Computed values

Q: What does r2SCAN give for Ni3RhAl4 intermetallic in #123?
A: The root-mean-square displacement of Ni along one axis at 0 K is 0.044 angstrom, the root-mean-square displacement of Rh along one axis at 0 K is 0.032 angstrom and the root-mean-square displacement of Al along one axis at 0 K is 0.047 angstrom.

Q: What does r2SCAN give for Al2CaSe2S2 in #66 (calculated at 300 K)?
A: The median phonon group velocity (heat-carrying modes, minimum-κ direction) is 1.7 km s⁻¹ and the median τph (heat carriers, lowest-κ direction) is 4.2 ps.

Task: estimate the r²SCAN+U result for SrNiS2O8 in #148.
Answer: u_rms of O along c at 298 K 0.104 angstrom and √⟨u_⊥c²⟩ of O at 298 K 0.092 angstrom

Task: estimate the r²SCAN with spin–orbit coupling result for electrons in the conduction band of sulvanite-type copper tantalum selenide.
Answer: S (600 K, doping 1e+18 cm⁻³) -704 μV K⁻¹, S (600 K, doping 1e+19 cm⁻³) -506 μV K⁻¹, S (600 K, doping 1e+20 cm⁻³) -309 μV K⁻¹ and S (600 K, doping 1e+21 cm⁻³) -120 μV K⁻¹

Task: estimate the r2SCAN result for the yttrium bismuth oxide Y2BiO5 in #14 (remark: has imaginary modes; may be too low, without LO-TO splitting).
Answer: highest lattice vibrational frequency 619 cm⁻¹

Q: What does HSE06 with spin–orbit coupling give for electrons in the conduction band of Ag2YSbS4 in #10?
A: The S (600 K, doping 1e+18 cm⁻³) is -508 μV K⁻¹, the S (600 K, doping 1e+19 cm⁻³) is -315 μV K⁻¹, the S (600 K, doping 1e+20 cm⁻³) is -155 μV K⁻¹ and the S (600 K, doping 1e+21 cm⁻³) is -69 μV K⁻¹.

Q: What does r2SCAN give for PtGaO4 in I41md?
A: The enthalpy of formation is -1.15 eV/atom.

Q: What does HSE06 with spin–orbit coupling give for electrons in Ba2CaSeO6 in Fm-3m?
A: The S (900 K, doping 1e+18 cm⁻³) is -559 μV K⁻¹, the S (900 K, doping 1e+19 cm⁻³) is -363 μV K⁻¹, the S (900 K, doping 1e+20 cm⁻³) is -182 μV K⁻¹ and the S (900 K, doping 1e+21 cm⁻³) is -94 μV K⁻¹.

Q: What does r²SCAN+rVV10 and r²SCAN give for BaSiP2 in #122?
A: The wavenumber of the most intense infrared band is 467 cm⁻¹, the IIR of the strongest band is 1091 km/mol, the total IR intensity is 2170 km/mol and the highest polar LO phonon frequency is 503 cm⁻¹.

Task: estimate the HSE06 with spin–orbit coupling result for electrons in KNO3 in R3m.
Answer: S (900 K, doping 1e+18 cm⁻³) -768 μV K⁻¹, S (900 K, doping 1e+19 cm⁻³) -570 μV K⁻¹, S (900 K, doping 1e+20 cm⁻³) -372 μV K⁻¹ and S (900 K, doping 1e+21 cm⁻³) -181 μV K⁻¹

Task: estimate the r²SCAN with spin–orbit coupling result for holes in the valence band of FeOCl-type titanium nitride iodide (remark: The undoped crystal's own electrons and holes change the coefficient by 10 μV/K or more up to 10¹⁹ per cm³ at 300 K, up to 10²⁰ at 600 K and up to 10²⁰ at 900 K, and the second set's often at heavier doping and lower temperature too. Those values, of which some even have their sign reversed, hang on the gap, and on giving electrons and holes the same relaxation time. r2SCAN usually makes a gap too narrow. HSE06 gives these bands a gap of 0.47 eV).
Answer: S (600 K, doping 1e+18 cm⁻³) -5 μV K⁻¹, S (600 K, doping 1e+19 cm⁻³) 33 μV K⁻¹, S (600 K, doping 1e+20 cm⁻³) 147 μV K⁻¹ and S (600 K, doping 1e+21 cm⁻³) 117 μV K⁻¹

Q: What does HSE06 with spin–orbit coupling give for holes in the valence band of CeNa8Si6O18 in #166 (remark: The holes are so heavy that they may hop rather than move in bands, which the calculation assumes)?
A: The S (600 K, doping 1e+18 cm⁻³) is 817 μV K⁻¹, the S (600 K, doping 1e+19 cm⁻³) is 619 μV K⁻¹, the S (600 K, doping 1e+20 cm⁻³) is 421 μV K⁻¹ and the S (600 K, doping 1e+21 cm⁻³) is 225 μV K⁻¹.

Q: What does r2SCAN give for Zn3TeS2 in #9?
A: The wavenumber of the most intense infrared band is 258 cm⁻¹, the IIR of the strongest band is 372 km/mol, the total IR intensity is 1560 km/mol and the highest polar LO phonon frequency is 330 cm⁻¹.

Task: estimate the r2SCAN result for TiBa2OF6 in #9.
Answer: average self-force constant of Ba 100 N/m, average self-force constant of Ti 468 N/m, average self-force constant of O 242 N/m and average self-force constant of F 92 N/m

Q: What does r²SCAN+U give for hexagonal cobalt(II) oxide (remark: without LO-TO splitting)?
A: The top zone-centre optical mode is 540 cm⁻¹.
Experimentally, CoO (distorted rocksalt, antiferromagnetic, Fm-3m) has a highest zone-centre phonon of 363.1 cm⁻¹ (single crystal, 8 K, infrared reflectivity).

Task: estimate the HSE06 with spin–orbit coupling result for electrons in the conduction band of barium strontium gallium oxide BaSrGa4O8 in #44.
Answer: S (900 K, doping 1e+18 cm⁻³) -510 μV K⁻¹, S (900 K, doping 1e+19 cm⁻³) -314 μV K⁻¹ and S (900 K, doping 1e+20 cm⁻³) -137 μV K⁻¹